First-principles data

- Cd4Se3Te [Pm]: DFT-HSE06 volume 30.5 Å³ per atom
- PdAg8 [I4/mmm]: r2SCAN-L volume 17.4 Å³ per atom
- Ag2CaIn [Fm-3m]: DFT-PBEsol volume 20.8 Å³ per atom
- CuGeTi2 [P4/mmm], -0.5% equibiaxial strain in (001): DFT-PBEsol volume 14.3 Å³ per atom
- Nb5Sn [Cmmm]: DFT-PBEsol volume 18.0 Å³ per atom
- Cl6NaRbTe [P312], -2.4% [1-100] uniaxial strain: DFT-PBEsol volume 33.0 Å³ per atom
- Al3Ru2 [P-3m1]: DFT-HSE06 volume 15.1 Å³ per atom
- BaO12SrTa4 [P2/m]: DFT-r2SCAN volume 13.6 Å³ per atom
- AuBS2 [I-42d]: DFT-r2SCAN volume 16.0 Å³ per atom
- ordered AlP0.8Sb0.2 [I-4m2]: N12 volume 21.3 Å³ per atom
- Al2P4SiZn [I-42m]: B3LYP+SOC volume 20.4 Å³ per atom
- Pb6STe5 [P-3m1]: r2SCAN+rVV10+SOC volume 32.5 Å³ per atom
- PSn2Ti3Zr3 [P-62m]: r2SCAN+SOC volume 19.3 Å³ per atom
- O6PbRuSc2 [R3], +2% equibiaxial strain in (0001): SevenNet-l3i5 (machine-learned potential) volume 13.2 Å³ per atom
- NPSc2 [P4/mmm], at 4.5 GPa: DFT-PBEsol volume 14.3 Å³ per atom
- AlPS4 [I-4]: rSCAN volume 22.6 Å³ per atom [measured: AlPS4 (P222): volume 23.99 Å³/atom (diffraction)]